Computed values

| Crystal | Symmetry | System | Functional | Remark | Result | experiment |
|---|---|---|---|---|---|---|
| Cr15Ta16MoO88 | R3m | - | HSE | - | theoretical SOC-corrected band gap 3.09 eV | - |
| Bi2GeTe4 | R-3m | - | r2SCAN+D4 | - | exfoliation energy 15.4 meV/Å^2 | - |
| AgCd2AlS4 | I-42m | face: (1 1 2) | r2SCAN+rVV10, with faces that a learned potential relaxed and DFT didn't | - | E_form of a 5 nm particle from MLFF-relaxed slabs not re-relaxed in DFT -0.731 eV/atom | - |
| LiNbO3-type MgSnO3 | - | - | HSE | - | B (HSE06) 179 GPa; G_HSE06 100 GPa; modulus of elasticity (HSE06) 253 GPa | - |
| NaSbTe2 | R-3m | - | an optimally tuned hybrid with spin-orbit coupling | - | theoretical bandgap 0.93 eV | NaSbTe2 (alloy, Fm-3m): band gap = 0.47 eV |
| LiAlSe2 | I-42d | - | HSE | - | theoretical minimum direct band gap 3.97 eV | LiAlSe2 (Pna21): band gap = 3.6 eV (powder, optical band gap) |
| TiNb4C4 | I4/m | - | r²SCAN | the magnetic order is undecided | net magnetization 0.00 Bohr magnetons per atom | - |
| Ba3RuO6 | P21/c | (111) surface plane | r2SCAN+rVV10 | - | surface energy σ 0.66 J/m2 | - |
| Y3AlS6 | Cmc21 | (110) surface | r2SCAN+rVV10 | - | surface energy σ 0.77 J/m2 | - |
| K3Ge(OH)S3·H2O | P-1 | - | HSE | - | theoretical minimum direct band gap 4.50 eV; theoretical SOC-corrected band gap 4.39 eV | band gap = 3.7 eV (triclinic) |
| Bi12CoO20 | I23 | - | r²SCAN | - | elastic shear modulus 31 GPa; Young's modulus of elasticity 80 GPa | - |
| SrFeSbO5 | C2/c | - | r²SCAN | - | maximum magnetic moment on an individual atom 3.68 Bohr magnetons; volume magnetization μ0M 0.00 T; ferromagnetic stabilization energy relative to the lowest competing magnetic order -28 meV per magnetic atom | - |
| BeZnSi2As4 | I-4 | Li_Zn | a hydrogen-like model (on r2SCAN's band mass) | a hydrogen-like estimate | acceptor ionisation energy (EA − EV) 0.05 eV; depth of the deepest CTL from the closest band edge 0.05 eV | - |
| Ta3O6N | Cm | - | derived from a search for surface states (r2SCAN) | - | surface-to-bulk band gap ratio (semilocal DFT) 73 % | - |
| Na2AuSb | Cmcm | - | r2SCAN+rVV10 | - | formation enthalpy -0.51 eV/atom | - |
| Ag3VO4 | I-42m | - | r2SCAN+rVV10 | - | net magnetization 0.00 Bohr magnetons per atom | - |
| Zn2SiSe4 | I-42m | - | r²SCAN | - | crystallographic density Dx 4.69 g cm⁻³; energy above the convex hull of competing phases 12 meV per atom; cohesive energy Ec 3.23 eV/atom | - |
| monoclinic Dy2O3 | C2/m | interstitial F | the study of a defect in DD-RSH-CAM (with r2SCAN's lattice and size correction) | 4f levels left out | donor ionisation energy EC − ED calculated with DD-RSH-CAM 4.63 eV; DD-RSH-CAM acceptor ionisation energy of the defect, measured from the valence band edge 2.23 eV; DD-RSH-CAM depth of the defect's deepest level from the nearer band edge 2.23 eV | - |
| KGeON | Pca21 | - | r²SCAN | - | crystallographic density Dx 3.88 g cm⁻³; energy above the convex hull of competing phases -66 meV per atom; cohesive energy Ec 4.26 eV/atom | - |
| Ni3Si | I-4 | - | r²SCAN | - | net magnetization 0.00 Bohr magnetons per atom | - |
| MnFe4Ga | P-1 | (021) surface plane | r²SCAN | - | workfunction 4.58 eV | - |
| SrCu2O3 | Cmmm | - | r2SCAN+U (on a learned potential's structures, which DFT didn't relax again where its forces were small, with any size correction from that potential's own relaxations) | here with no correction for the supercell's size | migration energy for vacancy-mediated O diffusion along the most favorable pathway 0.51 eV | - |
| LaAuO | P4/nmm | - | r2SCAN+rVV10 | - | elastic shear modulus 18 GPa; Young's modulus of elasticity 51 GPa | - |
| Cd2Zn2Te3Se | C2 | Zn vacancy | the study of a defect in DD-RSH-CAM (with r2SCAN+rVV10's lattice and size correction) | - | donor ionisation energy EC − ED calculated with DD-RSH-CAM 1.78 eV; DD-RSH-CAM acceptor ionisation energy of the defect, measured from the valence band edge 0.57 eV; DD-RSH-CAM depth of the defect's deepest level from the nearer band edge 0.80 eV | - |
| AcHf4N6 | Cmcm | - | r²SCAN | - | formation enthalpy -1.85 eV/atom | - |
| alpha-AgSO4 | C2/c | (001) surface plane | r²SCAN | - | r2SCAN energy change on adsorption of H2 without dissociation -0.15 eV | - |
| Cu3NbTe2Se2 | Cmm2 | - | r2SCAN+rVV10 | - | volume per atom 23.9 Å^3/atom | - |
| LaRuSi3 | I4mm | - | GGA-PBEsol | - | crystallographic density Dx 6.08 g cm⁻³; energy above the convex hull of competing phases -14 meV per atom; density of states at the Fermi level 0.38 per eV per atom | - |
| TaGe | Pnma | (001) surface | r²SCAN | - | surface energy σ 1.12 J/m2 | - |
| GaAl3O6 | R-3 | Zn_i | the study of a defect (r2SCAN, against HSE06's band edges, with one trapped carrier's self-interaction removed) | - | defect formation energy (DFE) with EF at the center of the band gap, under defect-favoring growth conditions 4.03 eV; energy to form the interstitial from its elemental reservoir at a mid-gap Fermi level 3.65 eV | - |
| Hg7Cd24SnSe32 | P-43m | - | r2SCAN+rVV10 | - | theoretical bandgap 0.11 eV | - |
| NaPrSe2 | R-3m | N_i | r2SCAN+rVV10 | 4f moments left out | binding energy of a single interstitial N atom -2.35 eV; partial atomic volume of a single added N atom 7.2 Å³; N-induced change in net cell magnetic moment (one atom added) 1 Bohr magnetons | - |